Simulation summary

Crystal  Symmetry  Method  Cell volume per atom [Å³/atom]  experiment
ordered Ga0.5Al1.5O3  R3  DFT (r2SCAN)  8.8  -
calcium-ferrite-type CaGa2O4  Pnma  r2SCAN0  10.1  CaGa2O4 (P21/c): volume 13.29 Å³/atom (diffraction)
Sr7LaTa6V2O24  R3  DFT (r2SCAN)  12.9  -
lutetium tungstate  R-3c  DFT (r2SCAN)  21.0  -
Li2VO3  C2/c  r2SCAN+U  8.6  -
Au6Sn7Si3P12  R3  r2SCAN+rVV10  20.9  -
RbBaSb  Pnma  DFT (r2SCAN)  45.9  -
WMoO4  P-1  hybrid DFT (HSE06)  11.2  -
perovskite lanthanum scandate  -  hybrid DFT (HSE06)  13.2  volume 13.31 Å³/atom (diffraction)
TlNbI2Br4  P1  r2SCAN+rVV10  36.2  -
CdSn3GeTe4Se  P3m1  r2SCANh  31.5  -
HfZrC  C2/m  DFT (r2SCAN)  16.8  -
K3BaHf2W2O12  P-4m2  DFT (r2SCAN)  13.2  -
NbTe3  Cmcm  vdW-DF3-opt2  26.2  -
NbWO4F2  P4/mmm  optB86b-vdW  14.9  -
SrLu3GaSiO9  P21/c  DFT (r2SCAN)  13.5  -
chalcopyrite MgGeSb2  -  r2SCAN+rVV10  31.0  -
Hf2Zr2Os2PdPtSb4  Pmm2  DFT (r2SCAN)  21.2  -
Al5Pb2Te2  P4/m  r2SCAN+rVV10  24.6  -
LiGaNbN3  P21  DFT (r2SCAN)  12.2  -
Sc2CuN  P4/nmm  DFT (r2SCAN)  14.2  -
PdSnS  P213  r2SCAN+rVV10  19.3  -
LiMn3Te4  Pm-3m  DFT (r2SCAN)  24.2  -
CaIn2As2Se2S2  R-3m  r2SCAN+rVV10  26.1  -
Bi4NiTe3  R3m  r2SCAN+rVV10  30.3  -
Co4RuBe20Al4Si  R3m  DFT (r2SCAN)  8.9  -
AgPdAuSiSe4  Iba2  rev-vdW-DF2  24.0  -
CuZn2  P21/m  r2SCAN+rVV10  12.7  -
CsInWO4BrCl  Cmce  hybrid DFT (HSE06)  24.3  -
PbCuOTe  P4/nmm  DFT (r2SCAN)  22.4  -
Ti4Ta2O13  C2/c  r2SCANh  10.9  -
Y3Cu3O8  Cmc21  r2SCAN+U  13.5  -